* VWSi (vanadium tungsten silicide) (No. 189): PET-OMat-S (machine-learned potential) bulk modulus 216 GPa
* MoSn₂ intermetallic (No. 180), (0001) slab, 12.3 Å thick: DFT-PBE (remark: doubtful: it includes the strain energy of another functional's geometry) surface energy 0.93 J/m²
* BiMoN₃ (bismuth molybdenum nitride) (No. 99): rev-vdW-DF2 volume 14.3 Å³ per atom
* 3R-TaS2 (R3m), sheet, 2 layers: optB88-vdW work function 6.24 eV [experiment: TaS2 (P63/mmc): work function = 5.6 eV]